First-principles data

Calculations on Lu2NO (R-3m, no. 166) with hybrid DFT (HSE06) yield an enthalpy of formation of -2.39 eV per atom.

With DFT (PBEsol), we obtain for CuCeGe (P63/mmc, no. 194) an enthalpy of formation of -0.55 eV per atom.

With WC, we obtain for CdBeZn2O4 (I-42m) (remark: doubtful: it includes the strain energy of another functional's geometry) an enthalpy of formation of -1.64 eV per atom.

Calculations on InAgAuCa (F-43m, no. 216) with DFT (PBEsol) yield an enthalpy of formation of -0.46 eV per atom.

Calculations on ZnCu6Ni (P4/mmm, no. 123) with MACE-MPA-0 (machine-learned potential) yield an enthalpy of formation of -0.03 eV per atom.

Calculations on PbZnCu2Se4 (I-42m, no. 121) with MACE-MPA-0 (machine-learned potential) yield an enthalpy of formation of -0.32 eV per atom.

Calculations on Cu3Ni2Mg (P6/mmm, no. 191) with DFT (r2SCAN) yield an enthalpy of formation of 0.01 eV per atom.

Calculations on ZnNiRhCa2 (Imm2, no. 44) with hybrid DFT (HSE06) yield an enthalpy of formation of -0.38 eV per atom.

Calculations on In5P2AsNSb (Cm, no. 8) with DFT (PBEsol) yield an enthalpy of formation of -0.04 eV per atom.

Calculations on Ga5N2As3 (Imm2) with DFT (PBEsol) yield an enthalpy of formation of -0.20 eV per atom.

Calculations on GaZnNiLa (R3m, no. 160) with hybrid DFT (HSE06) yield an enthalpy of formation of -0.47 eV per atom.

Calculations on Fr2Se2S (Cmc21, no. 36) with LDA+SOC (remark: doubtful: it includes the strain energy of another functional's geometry) yield an enthalpy of formation of -0.76 eV per atom.

In the lab, TlAgTe (Pnma) shows a formation enthalpy of -63.59 kJ/mol (298 K, EMF). Calculations on TlAgTe (Pnma, no. 62) with PET-OMat-S (machine-learned potential) yield an enthalpy of formation of -0.23 eV per atom.

With DFT (r2SCAN), we obtain for MoHfTiSi6 (P2, no. 3) an enthalpy of formation of -0.47 eV per atom.

With hybrid DFT (HSE06), we obtain for W2NbC2N (Amm2, no. 38) an enthalpy of formation of -0.48 eV per atom.

When HfCs2Br6 (Fm-3m) is measured, the formation enthalpy is -1793 kJ/mol (298 K). Calculations on vacancy-ordered double perovskite HfCs2Br6 with DFT (r2SCAN) yield an enthalpy of formation of -2.05 eV per atom.

Calculations on W3ZrB4 (Pmm2, no. 25) with LAK (remark: doubtful: it includes the strain energy of another functional's geometry) yield an enthalpy of formation of -0.44 eV per atom.

Calculations on IrVZr (Imma, no. 74) with DFT (r2SCAN) yield an enthalpy of formation of -0.75 eV per atom.

Calculations on CoYH6 (R-3m, no. 166) with TPSS yield an enthalpy of formation of -0.34 eV per atom.

With PET-MAD-S 1.6 (machine-learned potential), we obtain for Al3Ga4NSb6 (R3m, no. 160) an enthalpy of formation of -0.10 eV per atom.

Calculations on PbSn2S2I2 (C2/m, no. 12) with DFT (PBEsol) yield an enthalpy of formation of -0.59 eV per atom.

With OFR2, we obtain for ZrSi2O6 (P-31m, no. 162) an enthalpy of formation of -2.98 eV per atom.

With DFT (PBEsol), we obtain for TaMoInC (P-6m2) an enthalpy of formation of -0.27 eV per atom.

Calculations on ordered In0.75Al0.25Sb (P-43m, no. 215) with DFT (r2SCAN) yield an enthalpy of formation of -0.24 eV per atom.